{"formula": "cubic O2Te", "sg": "No. 225", "xc": "r2SCAN+D4", "computed least direct gap [eV]": 2.89, "observed": "O2Te (alpha-O2Te (paratellurite), P41212): smallest direct gap = 3.79 eV (powder, diffuse reflectance spectroscopy)"}
{"formula": "Ca4HfAs4", "sg": "P21/c", "xc": "r2SCAN", "computed least direct gap [eV]": 1.01}